Simulation summary

PBE0 run on LiCd2AlTe4 (I-42m) finished: calculated smallest direct gap = 2.997 eV
GGA-PBEsol run on ordered Mo0.5W0.5O3 (P4mm, #99), -3% biaxial strain in the (001) plane, other dimensions held (remark: without LO-TO splitting) finished: highest zone-center phonon = 1118 cm-1
HSE run on SrGe2Br6 (C2/m, #12) finished: calculated smallest direct gap = 3.470 eV, hole mass (harmonic mean over directions) = 1.129 m_e, median energy of the optical transitions = 6.293 eV
MVS run on WV2Se4Te2 (P3m1, #156), spins ferromagnetic finished: magnetic moment = 0.22 μB/atom
PBEsol+SOC run on VNi5As (P4/mmm, #123) finished: density of states within about 0.2 eV of the Fermi level = 0.980 states/eV per atom, largest spin moment on one atom = 0.652 μB, largest orbital moment on one atom, in size = 0.005 μB
r²SCAN run on Ti4CoPd (P4/mmm) finished: density of states within about 0.2 eV of the Fermi level = 0.667 states/eV per atom, spin polarisation near the Fermi level = 6.57 %, largest spin moment on one atom = 1.223 μB
SevenNet-0 (machine-learned potential) run on CuSe2F (C2221, #20) (remark: doubtful: it relaxed to a cell whose proportions differ from the given one's by over 8%; without LO-TO splitting) finished: highest zone-center phonon = 353 cm-1
AM05 run on Ir6LiAl5 (Cmmm, #65) finished: density of states within about 0.4 eV of the Fermi level = 0.205 states/eV per atom
HSE run on stannite Cu2ZnGeSe4, +1% biaxial strain in the (100) plane finished: calculated smallest direct gap = 0.828 eV, energy relative to the unstrained cell = 1.073 meV/atom, mean in-plane stress, positive in tension = 0.772 GPa [experiment: unstrained Cu2ZnGeSe4 (I-4): band gap = 1.38 eV (powder, diffuse reflectance)]
GGA-PBEsol run on ordered Mg0.5Cd0.5MnTe2 (R3m, #160) (remark: not the ground state) finished: elastic constant C44 = 10.11 GPa, largest spin moment on one atom = 4.436 μB, Poisson's ratio (Hill average) = 0.369, longitudinal speed of sound in a polycrystal = 3.376 km/s, transverse speed of sound in a polycrystal = 1.540 km/s, elastic Debye temperature = 162.5 K
AM05 run on InBN2 (R3m, #160) finished: hole mass (harmonic mean over directions) = 0.355 m_e
GFN1-xTB (tight binding) run on Al2GaP2As (Imm2, #44) finished: volume = 21.9 Å³/atom
RPA@r²SCAN run on AuCu2Al3 (P4/mmm, #123) finished: formation energy = -0.17 eV/atom
HSE run on BaZn2O3 (Immm) finished: lattice constant a = 3.517 Å, lattice constant b = 4.323 Å, lattice constant c = 10.50 Å, density = 6.574 g/cm³, mean distance to the nearest neighbour = 2.136 Å
WC run on MgLaFe2Sb2 (P-3m1, #164) finished: density of states within about 0.2 eV of the Fermi level = 1.158 states/eV per atom, spin polarisation near the Fermi level = -38.57 %, largest spin moment on one atom = 1.804 μB
r²SCAN run on Pd4AuIn (C2/m, #12), +1.6% biaxial strain in the (001) plane finished: longest distance from In to its first shell of neighbours = 2.863 Å, strain normal to the (001) plane = -2.114 %
rVV10 run on C5H5ClIP (P21/m, #11) finished: formation energy = -0.06 eV/atom
GGA-PBEsol run on MoFe3 (Pmmn, #59) finished: formation energy = 0.02 eV/atom
rev-vdW-DF2 run on Ti3Sn (Pm-3m, #221), +1.2% biaxial strain in the (110) plane finished: volume = 17.9 Å³/atom
HSE06+D3 run on YZnPSe (R-3m) finished: density = 4.718 g/cm³, mean distance to the nearest neighbour = 2.581 Å, lattice constant a = 4.049 Å, lattice constant c = 39.30 Å, mean distance from the Se site to its 3 nearest neighbours = 2.720 Å
r²SCAN run on CuSn2Te3 (Immm) finished: density = 6.831 g/cm³, mean distance to the nearest neighbour = 2.937 Å, lattice constant a = 4.234 Å, lattice constant b = 6.169 Å, lattice constant c = 12.73 Å, mean distance from the Cu site to its 6 nearest neighbours = 2.904 Å
GGA-PBEsol run on MnFe7 (Fm-3m, #225) (remark: doubtful) finished: volume = 10.3 Å³/atom
GGA-PBEsol run on MoCoSi (P4/nmm, #129) finished: lowest optical phonon at the zone centre (negative if imaginary) = 153.9 cm⁻¹
GGA-PBEsol run on FeRh4Si2 (R-3m, #166) finished: magnetic moment = 0.58 μB/atom